{"compound": "tetragonal YCu₄Si₂", "space_group": "I4/mmm", "method": "r2SCAN", "density [g/cm³]": 6.794, "mean distance to the nearest neighbour [Å]": 2.475, "lattice constant a [Å]": 6.268, "lattice constant c [Å]": 4.967, "mean distance from the Si site to its 10 nearest neighbours [Å]": 2.570}
{"compound": "trigonal Zr₂CN", "space_group": "P3m1", "method": "r2SCAN", "volume [Å³/atom]": 13}
{"compound": "orthorhombic boron sulfide", "space_group": "Cmc2₁", "system": "+0.5% uniaxial strain along [100]", "method": "r2SCAN", "energy relative to the unstrained cell [meV/atom]": 0.192, "uniaxial stress, positive in tension [GPa]": 0.845}
{"compound": "monoclinic Cu₂HgIn₂Se₃S₂", "space_group": "Cm", "method": "r2SCAN", "volume [Å³/atom]": 24}
{"compound": "tetragonal Cd₄SrO₅", "space_group": "I4/m", "method": "WC", "calculated band gap [eV]": 0.3}
{"compound": "rhombohedral KSc₂NbO₆", "space_group": "R3", "method": "OFR2", "remark": "doubtful", "mean electron effective mass [m_e]": 3.21}
{"compound": "monoclinic BiAlO₃", "space_group": "Cm", "method": "r2SCAN", "volume [Å³/atom]": 12}
{"compound": "hexagonal BaCaS₂", "space_group": "P6₃/mmc", "method": "LDA", "volume [Å³/atom]": 26}
{"compound": "tetragonal Ru₂Al₃", "space_group": "I4/mmm", "system": "+2% uniaxial strain along [100]", "method": "LDA", "density of states within about 0.2 eV of the Fermi level [states/eV per atom]": 0.269, "energy relative to the unstrained cell [meV/atom]": 4.438, "uniaxial stress, positive in tension [GPa]": 5.369}
{"compound": "tetragonal Zr₂Pt₂GaAs", "space_group": "I4̄2d", "method": "PET-OMat-S (machine-learned potential)", "lowest optical phonon at the zone centre (negative if imaginary) [cm⁻¹]": 88.94, "mean lattice thermal conductivity at 300 K [W/(m K)]": 8.909, "lattice thermal conductivity across the c axis at 300 K [W/(m K)]": 9.274, "lattice thermal conductivity along the c axis at 300 K [W/(m K)]": 8.179, "mean lattice thermal conductivity at 300 K with a single isotope of each element [W/(m K)]": 9.050}
{"compound": "rhombohedral HgZrF₆", "space_group": "R3̄", "method": "PBEsol", "volume [Å³/atom]": 19}
{"compound": "rhombohedral CdInSbSe", "space_group": "R3m", "method": "HSE06", "remark": "doubtful: it includes the strain energy of another functional's geometry", "formation energy [eV/atom]": -0.5}
{"compound": "tetragonal CaSn₂Sb", "space_group": "P4/mmm", "method": "HSE06", "lowest optical phonon at the zone centre (negative if imaginary) [cm⁻¹]": 32.33}
{"compound": "trigonal CsMgSbBr₆", "space_group": "P312", "system": "at 1.5 GPa", "method": "r2SCAN", "remark": "doubtful: two programs disagree under PBEsol", "lattice constant a [Å]": 7.090, "lattice constant c [Å]": 7.450}
{"compound": "tetragonal GaAlNAs", "space_group": "P4̄m2", "system": "on the lattice of GaAlNP", "method": "HSE06", "density of states within about 0.2 eV of the Fermi level [states/eV per atom]": 0.068}
{"compound": "monoclinic Rb₂YScSe₄", "space_group": "P2/m", "method": "r2SCAN", "remark": "without LO-TO splitting", "highest zone-center phonon frequency [cm-1]": 246}
{"compound": "tetragonal Zr₂TiAu", "space_group": "P4/mmm", "method": "PBEsol", "lowest optical phonon at the zone centre (negative if imaginary) [cm⁻¹]": 91.22, "resistivity from phonons at 300 K (in the basal plane) [μΩ cm]": 48.83, "resistivity from phonons at 300 K (along c) [μΩ cm]": 111.5, "electron-phonon coupling constant λ": 0.696, "electrons' mean free path at 300 K [nm]": 2.840}
{"compound": "CdHfO3", "space_group": "R-3", "system": "on the lattice of CaHfO3", "method": "r2SCAN", "mean distance to the nearest neighbour [Å]": 2.095, "mean distance from the Cd site to its 6 nearest neighbours [Å]": 2.375}
{"compound": "hexagonal strontium aluminate", "space_group": "P6₃22", "method": "PBEsol", "formation energy [eV/atom]": -3.0, "expt.": "SrAl2O4 (P21): formation enthalpy -3.442 eV/atom (298 K, Barin's thermochemical tables)"}
{"compound": "cubic cadmium polonide", "space_group": "F4̄3m", "method": "r2SCANh", "volume [Å³/atom]": 38, "expt.": "volume 37.01 Å³/atom (diffraction)"}
{"compound": "orthorhombic SrPtO₃", "space_group": "Imma", "method": "PBEsol", "lowest optical phonon at the zone centre (negative if imaginary) [cm⁻¹]": 57.19}
{"compound": "rhombohedral FrKI₂", "space_group": "R3̄m", "method": "vdW-DF-cx", "formation energy [eV/atom]": -1.7}
{"compound": "tetragonal BaYIn₂", "space_group": "P4/mmm", "method": "r2SCAN+SOC", "density of states within about 0.2 eV of the Fermi level [states/eV per atom]": 0.641, "mean Fermi velocity [10⁵ m/s]": 4.801}
{"compound": "SiSn", "space_group": "P-6m2", "system": "at 3 GPa", "method": "GFN1-xTB (tight binding)", "remark": "without LO-TO splitting", "highest zone-center phonon frequency [cm-1]": 506}